Simulation summary

Formula & Space group & Case & experiment & Theory & Result \\
\hline
Y4PTe3 & Pm-3m & - & - & GGA-PBE & compression modulus 68 GPa \\
Ta5MoC6 & C2/m & +3.6% shear strain between [010] and [001] & - & GGA-PBEsol & electronic DOS in a window of about ±0.4 eV centered on the Fermi energy 0.346 states/eV per atom; strain-induced change in total energy 9.826 meV atom⁻¹; shear stress component 8.031 GPa \\
LuFe2O4 & No. 12 & (001) plane strained biaxially by +2% & LuFe2O4 (C2/m): a = 5.956, b = 3.437, c = 8.643 Å (synchrotron X-ray and neutron powder diffraction, on the paper's own axes) & GGA-PBE & length of lattice vector a 5.985 angstrom; lattice parameter b 3.502 angstrom; c-axis length 8.531 angstrom; density 6.731 g/cm^3; ⟨dNN⟩ 2.010 angstrom; d_min(Fe–first shell) 1.970 angstrom \\
HfMnCuP & No. 141 & - & - & GGA-PBE & formation energy -0.58 eV per atom \\